First-principles data

At the DFT (r2SCAN) level, NaCl-type gadolinium bismuthide shows an energy of formation of -1.09 eV per atom. At the DFT (r2SCAN) level, Bi₃Ge₆O₁₈Pt (#1) shows an energy of formation of -1.48 eV per atom. At the DFT (r2SCAN) level, N₆WZr₃ (#146) shows an energy of formation of -1.39 eV per atom. According to r2SCAN+rVV10, AcBiO₃ (#14) has an energy of formation of -2.53 eV per atom. At the DFT (r2SCAN) level, ordered NiIn₀.₂Al₀.₈ (#123) shows an energy of formation of -0.56 eV per atom. According to DFT (r2SCAN), GaPtY₂ (#11) has an energy of formation of -1.03 eV per atom. According to DFT (r2SCAN), YAg2 (I4/mmm) has an energy of formation of -0.32 eV per atom. In the lab, YAg2 (I4/mmm) shows a formation enthalpy of -79.8 kJ/mol, or -0.2757 eV/atom (high-temperature direct synthesis calorimetry). At the r2SCAN+rVV10 level, SSiTe (#14) shows an energy of formation of -0.40 eV per atom.